Calculated properties

In the lab, Ti3Cu4 (I4/mmm) shows a formation enthalpy of -68 kJ/mol (calorimetry). DFT-r2SCAN gives Ti3Cu4 [I4/mmm, No. 139] a formation energy of -0.14 eV per atom.
r2SCAN+rVV10 gives Be2SnGeP4 [I-4, No. 82] a formation energy of -0.30 eV per atom.
DFT-r2SCAN gives ZrSnTe4 [Cmc21, No. 36] a formation energy of -0.64 eV per atom.
DFT-r2SCAN predicts that Ba2Mn2Bi2O [P63/mmc, No. 194] has a formation energy of -1.26 eV per atom.
HSEsol predicts that MgZrMo3O12 [Pna21] has a formation energy of -2.40 eV per atom.
r2SCAN+rVV10 predicts that Hf4ZnN2 [R-3m, No. 166] has a formation energy of -1.24 eV per atom.
r2SCAN+rVV10 gives Zr3PtC [Pnma, No. 62] a formation energy of -0.94 eV per atom.
DFT-r2SCAN predicts that Y3Rh [Pnma, No. 62] has a formation energy of -0.52 eV per atom.
r2SCAN+rVV10 predicts that ZnN2H4Te [P1, No. 1] has a formation energy of -0.25 eV per atom.
DFT-r2SCAN predicts that SrAl12O19 [P63/mmc, No. 194] has a formation energy of -3.32 eV per atom.
DFT-r2SCAN predicts that Cu4TiTe4 [I-42m, No. 121] has a formation energy of -0.35 eV per atom.
DFT-r2SCAN predicts that MgTi5Ga3 [P63/mcm] has a formation energy of -0.41 eV per atom.